First-principles data

Crystal & Space group & System & experiment & Functional & Volume [Å³ per atom] \\
\hline
Ag$_{3}$Cu$_{2}$NiSn$_{2}$ & Pm & - & - & PET-OMat-S (machine-learned potential) & 17 \\
C49-titanium disilicide & - & -0.75% uniaxial deformation along [010] & unstrained TiSi2 (Fddd): volume 14.14 Å³/atom (diffraction) & PET-OMat-S (machine-learned potential) & 14 \\
GeSb$_{2}$S$_{4}$ & I$\bar{4}$m2 & - & - & LDA & 22 \\
galena (PbS) & Fm-3m & - & volume 26.15 Å³/atom (diffraction) & LDA & 24 \\